First-principles data

Within PBEsol, cubic perovskite strontium titanium oxide is found to have a calculated min. direct gap of 2.229 eV. Experimentally, it has a smallest direct gap of 3.75 eV (cubic perovskite). 2H-gallium(III) phosphide was studied in GW (G₀W₀@PBE), where its calculated bandgap equals 2.04 eV. In the lab, GaP (P63mc) shows a band gap of 2.19 eV (nanostructure, film, 10 K, photoluminescence excitation).